crystal	symmetry	case	method	theoretical bandgap energy [eV]	experiment
rutile GeO2	P4_2/mnm	(1 0 0) slab, film thickness 8.9 Å	HSE06@PBE	3.96	bulk GeO2 (rutile, P42/mnm): band gap = 4.68 eV (10 K, optical absorption)
NbW2S6	Cm	-	r2SCAN+D3(BJ)	0.00	-
hexagonal ZnSe	-	-	DFT-LDA	1.25	band gap = 2.83 eV (wurtzite, 300 K)
CdHgS2	P3m1	(11-20) surface, 4.2 Å film	DFT (PBEsol)	1.89	-